Simulation summary

* Ru$_{5}$Pt (space group #187): PBE lattice constant a 2.735 Å, lattice constant c 13.06 Å, density 13.75 g/cm³, mean distance to the nearest neighbour 2.642 Å, shortest distance from Ru to its first shell of neighbours 2.611 Å, longest distance from Ru to its first shell of neighbours 2.784 Å
* HfSiO4 (space group F-43m): r2SCAN density 3.278 g/cm³, mean distance to the nearest neighbour 1.670 Å, lattice constant a 8.185 Å, mean distance from the Hf site to its 4 nearest neighbours 1.924 Å [lab value: HfSiO4 (hafnon (zircon type), I41/amd): density 6.97 g/cm³]
* TaVO$_{5}$ (space group #107): PBE formation energy -2.42 eV/atom
* ordered In$_{0.5}$Ga$_{0.5}$S (space group #187): MACE-MPA-0+D3(BJ) (machine-learned potential) elastic constant C44 6.53 GPa, Poisson's ratio (Hill average) 0.230
* PbGa2O4 (space group Cc): PBEsol formation energy -1.71 eV/atom
* OsPAs (space group Pmn21), at 2 GPa: PBE (remark: doubtful) mean electronic relative permittivity 19.31, long-wavelength refractive index (mean over directions) 4.395
* Ni4ZnO5 (space group Immm): PBEsol magnetic moment 0.56 μB/atom
* MnPtCo$_{2}$Ni$_{4}$ (space group #25): PBEsol volume 11.2 Å³/atom
* rock-salt PbSe (space group Fm-3m): r2SCAN volume 29.5 Å³/atom [lab value: volume 28.71 Å³/atom (diffraction)]
* Si2CGe (space group P3m1): PBEsol density of states within about 0.2 eV of the Fermi level 0.194 states/eV per atom
* GaInO$_{3}$ (space group #155), under uniaxial strain of +1.5% in the [0001] direction, other dimensions fixed: MACE-MPA-0+D3(BJ) (machine-learned potential) energy relative to the unstrained cell 2.036 meV/atom, uniaxial stress, positive in tension 3.816 GPa
* Sr$_{3}$SiS (space group #156): revPBE volume 39.0 Å³/atom
* CuSn$_{4}$ (space group #68), +3% biaxial (010) strain at constant perpendicular cell length: MACE-MPA-0 (machine-learned potential) energy relative to the unstrained cell 14.02 meV/atom, mean in-plane stress, positive in tension 2.747 GPa
* Zr$_{2}$CSn MAX phase, +1.5% biaxial (0001) strain at constant perpendicular cell length: PBE calculated band gap 0.00 eV
* GaAlNAs (space group #25): LDA density of states within about 0.2 eV of the Fermi level 0.147 states/eV per atom
* bct elemental tin (space group #139): PBEsol volume 26.5 Å³/atom [lab value: volume 29.51 Å³/atom (diffraction)]